Computed values

| compound | symmetry | theory | remark | result | expt. |
|---|---|---|---|---|---|
| KNb3O6(SeO3)2 | Pbcm | r2SCAN | - | O 2p PDOS per atom integrated over occupied states 4.8; band center ε_2p − E_VBM of occupied O states -2.38 eV | - |
| triclinic C10H10AgN3O5 | No. 2 | r2SCAN+rVV10 | - | average QTAIM atomic volume of Ag 23.3 Å^3; average QTAIM atomic volume of C 9.9 Å^3; average QTAIM atomic volume of O 15.7 Å^3; average QTAIM atomic volume of N 10.3 Å^3; average QTAIM atomic volume of H 5.0 Å^3 | - |
| Mg2HfZn9 | R-3m | r2SCAN | - | small-sphere absorption in water over the 400–700 nm range 9.6 μm²/μm³; small-sphere absorption in water over the 700–1350 nm range 4.0 μm²/μm³ | - |
| Na2CuSi4O10 | P-1 | r2SCAN | - | atomic volume 12.6 Å3/atom | volume = 13.15 Å³/atom (diffraction) |
| HgI3 | C2 | r2SCAN+rVV10 | - | average Hg Bader charge 0.44 e; average I Bader charge -0.15 e | - |
| Na2MgMnO4 | P2/m | r2SCAN+U shifted to the HSE06 gap | - | refractive index n (λ → ∞) 2.01; high-frequency relative permittivity 4.02; real refractive index (589 nm) 2.09; long-wavelength refractive-index anisotropy 0.205; optical birefringence at 589 nm 0.240; Abbe coefficient 16 | - |
| Sr2CoMoO6 | P-1 | r2SCAN+U | - | ⟨μ_spin(Co)⟩ including induced moments 3 μB | - |
| monoclinic In2USnTe4 | No. 10 | HSE06 | - | calculated band gap 0.00 eV | - |
| ZnNiRhO4 | Imma | HSE06 | - | calculated band gap 0.00 eV | - |
| rhombohedral CeUO4 | No. 166 | r2SCAN+U | - | electron effective mass m* 3.00 m0 | - |
| tetragonal Co2In2O7 | No. 141 | r2SCAN+U | - | atomic volume 10.1 Å3/atom | - |
| Cs2AgPdO4 | Amm2 | r2SCAN | - | average QTAIM atomic volume of Cs 36.9 Å^3; average QTAIM atomic volume of Ag 19.2 Å^3; average QTAIM atomic volume of Pd 20.9 Å^3; average QTAIM atomic volume of O 16.3 Å^3 | - |
| BaRhAuBi2 | P21/m | r2SCAN+rVV10 | - | atomic volume 26.3 Å3/atom | - |
| rhombohedral KCu2AsBr6 | No. 148 | r2SCAN+rVV10 | - | electron effective mass m* 0.96 m0 | - |
| cubic Fr2KEuF6 | No. 225 | r2SCAN shifted to the HSE06 gap | - | lowest photon energy with direct absorption coefficient α_dir ≥ 10 μm⁻¹ 8.35 eV; absorption coefficient at 589 nm from direct transitions 0.00 per μm; ideal solar cell efficiency η (thickness L = 0.5 μm, direct absorption) 0.0 % | - |
| KS2F9 | P-1 | r2SCAN+rVV10 | - | average QTAIM atomic volume of K 18.4 Å^3; average QTAIM atomic volume of S 10.3 Å^3; average QTAIM atomic volume of F 14.2 Å^3 | - |
| Sr2AuIn7 | P-4m2 | r2SCAN | - | small-sphere absorption in water over the 400–700 nm range 12 μm²/μm³; small-sphere absorption in water over the 700–1350 nm range 4.8 μm²/μm³ | - |
| tetragonal Zr3AuZn2 | No. 123 | r2SCAN | - | ε_2^inter(3 eV) 12; ε_2^inter(5 eV) 7.8 | - |
| hexagonal Zr4AsN3 | No. 194 | r2SCAN | - | zirconium 4d density of states at the Fermi energy per eV per zirconium atom 0.29; arsenic 4s density of states at the Fermi energy per eV per arsenic atom 0.009; arsenic 4p density of states at the Fermi energy per eV per arsenic atom 0.085; nitrogen 2p density of states at the Fermi energy per eV per nitrogen atom 0.055 | - |
| monoclinic Rb3TlS3 | No. 12 | r2SCAN+rVV10 | - | electron effective mass m* 0.41 m0 | - |
| tetragonal Y4Te7 | No. 111 | r2SCAN+rVV10 | metallic, and in good metals electrons carry most of the heat | B/G ratio 1.88; P-wave velocity V_P 4.06 km/s; S-wave velocity V_S 2.26 km/s; average sound velocity 2.52 km/s; θ_Debye 242 K; κ_L,min 0.50 W m⁻¹ K⁻¹ | - |
| monoclinic AgZnCl3 | No. 15 | r2SCAN+rVV10 shifted to the HSE06 gap | - | lowest photon energy with direct absorption coefficient α_dir ≥ 1 μm⁻¹ 4.45 eV; calculated absorption onset energy minus bandgap 0.70 eV; lowest photon energy with direct absorption coefficient α_dir ≥ 10 μm⁻¹ 5.43 eV; absorption coefficient at 589 nm from direct transitions 0.00 per μm; ideal solar cell efficiency η (thickness L = 0.5 μm, direct absorption) 0.0 % | - |
| monoclinic Co2PoO3Cl2 | No. 11 | r2SCAN+U+rVV10 | - | in-plane electron effective mass 6.7 m0; n-type DOS effective mass 9.5 m0; 300 K effective density of conduction-band states N_C 7.3e+20 cm⁻³; energy distance to the next-lowest conduction band with the same spin orientation 0.00 eV; valence-band hole effective mass 2.9 m0; m_h* (∥ layers) 2.4 m0 | - |
| UOI | C2/m | r2SCAN+rVV10 | - | magnitude of the U spin magnetic moment with spin-orbit coupling 2.16 μB | - |